At the LAK level, MgInAsSe in R3m (remark: doubtful: it includes the strain energy of another functional's geometry) shows an E$_{form}$ of -0.87 eV per atom.

According to PBEsol+D3(BJ), CsHgN$_3$O$_6$ in R3 (ε$_{biax}$ = -3% in the (0001) plane) has an electron band mass of 0.37 m₀.

According to PBEsol, VTaMoIr in F$\bar{4}$3m has a D(E) averaged from about 0.2 eV below to about 0.2 eV above E$_F$ of 0.929 states/eV per atom, an average Fermi velocity of 3.027 10⁵ m/s, a Hill-averaged shear modulus G$_H$ of 112.3 GPa, a Young's modulus (Voigt–Reuss–Hill average) of 296.1 GPa, an elastic tensor component C$_{11}$ of 431.9 GPa and an elastic tensor component C$_{12}$ of 190.9 GPa.

Experiment gives Sr2FeMoO6 (I4/mmm) a volume of 12.28 Å³/atom (diffraction). According to PBEsol, Sr2FeMoO6 in I4/mmm, No. 139 has a volume per atom of 12.2 Å³/atom.

According to r2SCAN, Ni5Ag3In4 in P3m1 (+1.5% uniaxial strain along [11-20]) has an average transverse strain of -0.663 %.

At the DD-PBE0 level, CBrN in P4/nmm (at 1.5 GPa) shows a calculated band-gap energy of 8.07 eV.

According to HSE06+D3(BJ), C4H4I2ZnN2 in Imma (at 1.5 GPa) has a calculated minimum direct band gap of 2.559 eV and a hole conductivity effective mass (directional harmonic mean) of 0.557 m₀.

At the GW (G0W0@r2SCAN) level, CuAg$_3$Hg$_2$Si$_2$S$_8$ in P1 shows a calculated band-gap energy of 1.30 eV.